Calculated properties

At the GGA-PBE level, an yttrium-on-barium substitution in BaSi₂ (P6/mmm, #191) (1 in 12) shows an average DOS within approximately ±0.4 eV of the Fermi level of 0.518 states/eV per atom.

At the revPBE level, 3C-GaP shows a calculated band gap of 1.7 eV. Experimentally, it has a band gap of 2.26 eV (zinc blende, indirect).

At the GGA-PBE level, a thin (110)-oriented layer of HfCd (about 9 Å thick ({100} on the underlying cubic axes), with Ga for the outermost Cd) shows a work function φ of 3.8 eV.

At the PBE+D3(BJ) level, a 2D sheet of ordered Hf₀.₅Ti₀.₅SSe (Pm, #6) (3 layers) shows an energy of cleavage of 0.5 J m-2.

At the r2SCAN meta-GGA level, Nb₄Ta₂C₃ (C2/m, #12) shows a formation enthalpy of -0.7 eV per atom.

At the GGA-PBE level, N substituting for O (site 2 of 4) in LaTaO4 (Cmc21) (1 in 16) shows a cell spin magnetic moment of 1 μB and a largest atomic spin magnetic moment of 0.799 μB.

According to RPBE, a thin (110)-oriented layer of InN (about 8 Å thick) has an average DOS within approximately ±0.2 eV of the Fermi level of 0.233 states/eV per atom.

At the r2SCAN meta-GGA level, the (0001) surface of hcp Ag (P63/mmc) (9.5 Å film) shows an average DOS within approximately ±0.2 eV of the Fermi level of 0.281 states/eV per atom.

According to GGA-PBE, YLuCl6 (C2) has a hole eff. mass (directional harmonic avg.) of 1.545 mₑ.

According to r2SCAN meta-GGA, the (001) surface of epsilon-FeSi-type NiSi (11.2 Å film) has a surface energy per unit area of 0.9 J m-2.

According to DFT-LDA, a barium-on-lanthanum substitution (site 4 of 5) in La₅YO₉ (P3m1, #156) (1 in 15) (remark: doubtful) has a cell spin magnetic moment of 0.196 μB and a largest atomic spin magnetic moment of 0.017 μB.

According to PBE0@PBE, a sheet of Ga2TeSe (remark: doubtful) has an electron affinity χ of 3.1 eV.

According to rev-vdW-DF2, a sheet of 4Hc-TaSe2 (P63mc) (4 layers) has an average DOS within approximately ±0.2 eV of the Fermi level of 0.777 states/eV per atom.

According to GGA-PBE, zinc-blende GaSb (F-43m) (remark: doubtful) has a G_H of 18.74 GPa, an aggregate Young's modulus Y (VRH) of 49.42 GPa, a single-crystal elastic constant C11 of 67.39 GPa, a single-crystal elastic constant C12 of 34.24 GPa, a single-crystal elastic constant C44 of 20.35 GPa and a Poisson's ratio (Voigt–Reuss–Hill average) of 0.318. Experiment gives it a shear modulus of 35.4 GPa (zincblende, isotropic polycrystal average), a Young's modulus of 88 GPa (zincblende, isotropic polycrystal average), a C11 of 88.39 GPa (single crystal, 298 K), a C12 of 40.33 GPa (298 K, ultrasonic wave velocities), a C44 of 43.16 GPa (298 K, ultrasonic wave velocities) and a Poisson's ratio of 0.3 (sphalerite).

According to SCAN, Sb substituting for Ge (site 1 of 5) in Ge5Si3C2 (Cm) (20% Sb) has an average DOS within approximately ±0.4 eV of the Fermi level of 0.174 states/eV per atom.

According to GGA-PBEsol, the (100) surface of Cu2Sb-type MnAlGe (P4/nmm) (9.6 Å film) has a surface energy per unit area of 1.7 J m-2.

At the r2SCAN meta-GGA level, the (100) surface of GaB₂As₃ (Imm2, #44) (7.2 Å film) shows a surface energy per unit area of 0.9 J m-2.

At the r2SCAN meta-GGA level, the (11-20) surface of NaSbTe₂ (P3m1, #156) (7.8 Å film) (remark: doubtful: the cells may differ in a second way, such as a distortion that only some of them made, so their differences needn't come from the stated change) shows an electron affinity χ of 4.1 eV.

At the DFT-LDA level, the (101) surface of RhPt (P4/mmm, #123) (6.8 Å film) shows an average DOS within approximately ±0.2 eV of the Fermi level of 2.230 states/eV per atom.

According to HSE06@PBE, the (11-20) surface of ordered InP₀.₅As₀.₅ (P3m1, #156) (6.3 Å film) has an electron affinity χ of 4.0 eV.

According to MACE-MPA-0 (machine-learned potential), the (100) surface of HfVO₄ (Cmmm, #65) (13.1 Å film) has a surface energy per unit area of 0.4 J m-2.

According to DFT-LDA, trigonal LiNbO₃ has a lattice parameter a of 5.072 Å, a c-axis length of 13.69 Å, a ρ_calc of 4.830 g/cc, a nearest-neighbor distance averaged over all atoms of 1.908 Å and an average distance between Nb and its 6 nearest neighbours of 1.982 Å. In experiments on it, a = 5.15, c = 13.864 Å (single crystal, 298 K, congruent composition) and the density is 4.64 g/cm³ (trigonal 3m, single crystal).

According to PET-OMAD-S+D3(BJ) (machine-learned potential), SnGeSSe3 (Cm) has a bulk modulus B of 47 GPa.

According to GGA-PBE, the (100) surface of ordered Si₁.₅Ge₀.₅C (I-4m2, #119) (9.8 Å film) (remark: doubtful: it includes the strain energy of another functional's geometry) has a surface energy per unit area of 0.9 J m-2.

At the GGA-PBEsol level, GaAlAs2 (Cm) shows a formation enthalpy of -0.4 eV per atom.

According to HSE06 hybrid DFT, an oxygen-on-arsenic substitution in InAs (P3m1, #156) (1 in 18) (remark: doubtful) has a cell spin magnetic moment of 1 μB.

According to rVV10, the neutral indium vacancy in InGaO₃ (R32, #155) (40-atom cell) has a cell spin magnetic moment of 2.998 μB and a largest atomic spin magnetic moment of 0.393 μB.

At the DFT-LDA level, NbWS4 (P-3m1) (remark: doubtful) shows an average DOS within approximately ±0.4 eV of the Fermi level of 0.353 states/eV per atom.

According to r2SCAN meta-GGA, a zirconium-on-yttrium substitution in YScF₆ (Fm-3m, #225) (1 in 4) has a substitutional energy of 3.4 eV.

At the DFT-LDA level, MnBi2Se2Te2 (R-3m) shows a bulk modulus B of 48 GPa.

At the PBE0@PBE level, a phosphorus-on-arsenic substitution in wurtzite AlAs (P6₃mc, #186) (1 in 18) shows a calculated maximum gap around the Fermi energy of 3.034 eV and a calculated energy gap between occupied and unoccupied states of 3.034 eV. Measurements on undoped AlAs (phase not stated) find a band gap of 2.24 eV (4 K).

At the r2SCAN meta-GGA level, the (001) surface of B20 MnSi (6.7 Å film) shows a magnetic moment of 1.1 μ_B/atom.